Calculated properties

compound & space group & case & method & remark & result & experimental value \\
\hline
Rb₂LiIrH₆ & P-3m1, #164 & - & PBEsol & - & elastic constant C33 63.94 GPa; elastic constant C44 4.30 GPa; Poisson's ratio (Hill average) 0.250 & - \\
Mg₃PdZn(110) & C2/m, #12 & 8.7 Å film & r2SCAN & - & mean distance to the nearest neighbour 2.672 Å; distance between the film's outermost nuclei 7.251 Å; shortest distance between two atoms 2.614 Å & - \\
ZrRh3Ge2 & P63/mmc & - & PBEsol & - & bulk modulus 207 GPa & - \\
Mg2Rh2Al & P4/mbm & neutral Rh-on-Al antisite, 40-atom cell & r2SCAN & - & mean outward shift of the defect site's first shell of neighbours 0.143 Å; largest shift of a host atom 0.145 Å & - \\
Sr₂SiF₈ & C2/m, #12 & - & HSE06 & - & energy of formation -3.76 eV/atom & - \\
NiCu₂ & P-3m1, #164 & neutral interstitial B, 27-atom cell & PBEsol & - & density of states within about 0.4 eV of the Fermi level 0.604 states/eV per atom & - \\
Ba4Ag3Ga & Pmm2 & neutral Ba vacancy (next to 5 Ag and 2 Ga), 32-atom cell & PBEsol & - & density of states within about 0.4 eV of the Fermi level 0.797 states/eV per atom & - \\
tetradymite-type Sb2SeTe2 & R-3m & Al substituting for Sb, 12.5% Al & r2SCAN+rVV10 & - & calculated widest gap near the Fermi level 0.498 eV; calculated gap between filled and empty levels 0.498 eV & undoped Sb2SeTe2 (R-3m): band gap 0.34 eV (296 K, optical transmission) \\
KInO₂ & R-3m, #166 & neutral vacancy on the K sublattice, 28-atom cell & HSE06 & - & calculated widest gap near the Fermi level 3.399 eV; calculated gap between filled and empty levels 0.000 eV; net spin moment of the cell 1 μB; largest spin moment on one atom 0.117 μB & - \\
IrAl₆Si₂ & P31m, #157 & Ru-for-Ir substitution, 1 in 6 & v2-sregTM & doubtful & density of states within about 0.4 eV of the Fermi level 0.259 states/eV per atom & - \\
GdGa₂(11-20) & P6/mmm, #191 & 4.2 Å film & PBEsol+SOC & - & work function 3.99 eV & - \\
Zr5Ni4Al & P4/m & Nb substituting for Zr (4-fold site), 1 in 15 & OFR2 & - & density of states within about 0.4 eV of the Fermi level 0.799 states/eV per atom & - \\
Y₃Ni₈Ga & Cm, #8 & neutral antisite Ga on the Y sublattice (next to 1 Ga, 12 Ni and 3 Y), 36-atom cell, from the pure elements & r2SCAN & - & defect formation energy 0.68 eV & - \\
BaCoSi & P4/nmm, #129 & - & PBEsol & - & volume 24.8 Å³/atom & - \\
VCl₂I & Amm2, #38 & - & r2SCAN+D3(BJ) & doubtful: the average over energy may be far from the value at the Fermi level itself, and can even change the other way & density of states within about 0.4 eV of the Fermi level 0.349 states/eV per atom & - \\
Sc₈N₅ & R-3m, #166 & neutral vacancy on the Sc sublattice (site 1 of 4), 52-atom cell & r2SCAN & - & density of states within about 0.4 eV of the Fermi level 0.460 states/eV per atom & - \\
W₅Mo₃(110) & P4/mmm, #123 & 6.7 Å film & WC & - & work function 4.55 eV & - \\
Ca₂MgZn₄Al₃ & P-4m2, #115 & neutral vacancy on the Zn sublattice (site 1 of 3), 30-atom cell & r2SCAN & - & density of states within about 0.4 eV of the Fermi level 0.420 states/eV per atom & - \\
CuIr₃In₈ & Pm-3m, #221 & - & HSE06 & - & energy of formation -0.22 eV/atom & - \\
MgCu₂SiS₄ & Pmn2₁, #31 & Nb-for-Cu substitution, 1 in 8 & OFR2 & - & calculated gap between filled and empty levels 0.422 eV & - \\
InBP₂(11-20) & P3m1, #156 & 7.2 Å film & HSE06 & doubtful: it includes the strain energy of another functional's geometry & surface energy -0.05 J/m2 & - \\
Zr₃As₂ & - & film, in (001) orientation,, about 10 Å thick, with Ta for the outermost Zr & HLE17 & - & work function 4.61 eV & - \\
B4 magnesium selenide & - & Hf-for-Mg substitution, 1 in 24 & PBEsol & doubtful: the moment doesn't fit the electron count, so bands are partly filled on this k-mesh & calculated widest gap near the Fermi level 2.385 eV; calculated gap between filled and empty levels 0.000 eV & undoped MgSe (zincblende, F-43m): band gap 4.0 eV \\
Ti₂Cu₂Al₁₁Ga & P1, #1 & close pair & HISS & - & density of states within about 0.4 eV of the Fermi level 0.226 states/eV per atom & - \\
YScCu & I4mm, #107 & - & BLYP & - & density of states within about 0.2 eV of the Fermi level 1.383 states/eV per atom; mean Fermi velocity 1.820 10⁵ m/s & - \\
YSc₄InN₆ & Pm, #6 & neutral vacancy on the Sc sublattice (site 4 of 4), 24-atom cell, from the pure elements & LDA & doubtful: it includes the strain energy of another functional's geometry & defect formation energy 10.17 eV & - \\
InGa₂AlP₄ & I-4, #82 & Si-for-P substitution, 1 in 16 & r2SCAN+D3(BJ) & doubtful & substitution energy 2.18 eV & - \\
PtCu₄(001) & I4/m, #87 & 5.5 Å film & MEAM (force field) & - & surface energy 1.59 J/m2 & - \\
HfSn₂S₄Se₂ & C2/m, #12 & freestanding sheet, 2 layers & HSE06+D3(BJ) & - & electron affinity 5.35 eV & - \\
TaSi2C3 & Cmc21 & (110) surface, 14.7 Å film & PBEsol & - & density of states within about 0.2 eV of the Fermi level 0.327 states/eV per atom & - \\
Bi₃SbSTe₅ & Cm, #8 & neutral antisite Bi on the Te sublattice (site 2 of 5), 30-atom cell & HISS & - & calculated widest gap near the Fermi level 0.759 eV; calculated gap between filled and empty levels 0.000 eV & - \\
SrZn₄Ge₃ & P4/mmm, #123 & - & HSE06 & - & elastic constant C33 101.1 GPa; elastic constant C44 46.53 GPa; Poisson's ratio (Hill average) 0.272 & - \\